1. MnPd (space group Pm-3m, #221): BEEF-vdW mean atomic volume 15 A^3/atom; vs observed: volume 15.63 Å³/atom (diffraction)
2. galena (PbS) (space group Fm-3m): B3LYP mean atomic volume 28 A^3/atom; vs observed: volume 26.15 Å³/atom (diffraction)
3. 2MC-Sb5O7I: PBE mean atomic volume 21 A^3/atom; vs observed: volume 19.20 Å³/atom (diffraction)
4. K3GdF6 (space group P21/c, #14): PBE+D3 mean atomic volume 19 A^3/atom
5. scheelite HfGeO4: r2SCAN0 mean atomic volume 10 A^3/atom; vs observed: volume 10.34 Å³/atom (diffraction)
6. BaMgF4 (space group Cmc21, #36): BLYP mean atomic volume 16 A^3/atom; vs observed: volume 14.53 Å³/atom (250 K, diffraction)
7. xenotime ErPO4: r2SCAN0 mean atomic volume 11 A^3/atom; vs observed: volume 11.73 Å³/atom (diffraction)
8. Nb2CAs MAX phase: r2SCAN mean atomic volume 14 A^3/atom